DFT-PBEsol predicts that chalcopyrite ZnGeAs$_2$ (I$\bar{4}$2d) (-2% uniaxial strain along [100]) has a volume of 22.2 Å³/atom. When unstrained ZnGeAs2 (I-42d) is measured, the volume is 22.40 Å³/atom (diffraction).